Simulation summary

Calculations on rhombohedral RbCd$_{4}$As$_{3}$ (space group R$\bar{3}$m) (-1% isotropic strain within the (0001) plane) with DFT-PBE yield a volume of 28 Å³ per atom. In experiments on unstrained RbCd4As3 (R-3m), the volume is 26.70 Å³/atom (200 K, diffraction).